{"formula": "orthorhombic N5Ta3", "case": "(010) in-plane biaxial strain of +0.75%", "expt.": "unstrained N5Ta3 (Cmcm): volume = 12.82 Å³/atom (diffraction)", "xc": "PET-OMAD-S (machine-learned potential)", "atomic volume [Å^3/atom]": 12.8}
{"formula": "AsGeNi5", "sg": "P4/mmm", "xc": "r2SCAN", "atomic volume [Å^3/atom]": 11.9}
{"formula": "Al4AsPSb2", "sg": "I-4", "xc": "r2SCAN", "atomic volume [Å^3/atom]": 25.3}
{"formula": "Cu2NaSe4V", "sg": "P-42m", "xc": "PBEsol", "atomic volume [Å^3/atom]": 26.9}
{"formula": "AgCuInMg", "sg": "F-43m", "xc": "r2SCAN", "atomic volume [Å^3/atom]": 17.3}
{"formula": "B2BaMgO5", "sg": "C2", "case": "(100) in-plane biaxial strain of -0.5%", "xc": "r2SCAN+D3(BJ)", "atomic volume [Å^3/atom]": 12.8}
{"formula": "Ge2Te3", "sg": "R-3m", "xc": "rev-vdW-DF2", "atomic volume [Å^3/atom]": 27.5}
{"formula": "S2Se", "sg": "P1", "xc": "HSE06+D3", "atomic volume [Å^3/atom]": 30.4}